Calculated properties

formula  symmetry  experiment  functional  result
Ta6VFe  I4/mmm  -  HSE06  average DOS within approximately ±0.4 eV of the Fermi level 0.778 states/eV per atom
yttrium arsenate (YAsO4)  P6222  YAsO4 (I41/amd): volume 12.40 Å³/atom (diffraction)  r²SCAN  average volume per atom 23 Å³ per atom